When Sr2TeCl2 (space group R-3m) is calculated with DD-PBE0, the calculated Eg (direct) is 4.667 eV.
When orthorhombic CrI2 is calculated with rVV10, the Hill-averaged shear modulus GH is 9.97 GPa, the aggregate Young's modulus Y (VRH) is 25.45 GPa, the highest spin moment of any atom is 3.766 μB and the ν_VRH is 0.276. Experiment gives it an ordered moment of 2.95 μB (for Cr, 8 K, time-of-flight neutron powder diffraction).
When In2GaPAs2 (space group I-4m2) is calculated with PBEsol, the E_form is -0.2 eV/atom.
We ran rev-vdW-DF2 on Ta2MoSe2Te4 (space group P3m1) and found that its volume per atom is 25 Å^3/atom.
We ran MS1 on MnReIr8 (space group P4/m, #83) (up-up-down spin configuration) and found that its magnetic moment is 0.1 μ_B/atom.
We ran MS-PBEl on C4H9Cl2F3O3PTeSb (space group P21/c) and found that its calculated band-gap energy is 2.7 eV.
When a 2D form of ordered Hf0.5Zr0.5STe (in-plane uniaxial ε = +0.5%, ⊥ shortest lattice translation) is calculated with CHGNet 0.3.0 (machine-learned potential), the lowest optical phonon frequency at Γ (imaginary shown as negative) is -33.60 cm-1.
When Ta5WMo6 (space group Immm) is calculated with SevenNet-l3i5 (machine-learned potential), the volume per atom is 17 Å^3/atom.
We ran WC on AuSn (space group Pm-3m, #221) (remark: doubtful) and found that its ⟨vF⟩ is 12.76 10⁵ m/s.
When CrNiF6 (space group R-3) (-1% biaxial strain in the (0001) plane) is calculated with HSE06, the a is 5.021 Å, the cell parameter along the c axis is 13.28 Å, the theoretical density is 3.861 g/cc, the average nearest-neighbor distance is 1.840 Å, the shortest F–neighbor distance in the first coordination shell is 1.816 Å and the maximum distance from F to its first-shell neighbors is 2.004 Å.
We ran AM05 on Ca2TaO3 (space group Immm, #71) (at a pressure of 16 GPa) and found that its calculated band-gap energy is 0.0 eV.
When V5RhCd2 (space group P-4m2, #115) is calculated with r2SCAN, the DOS within ~0.2 eV of EF is 1.335 states/eV per atom.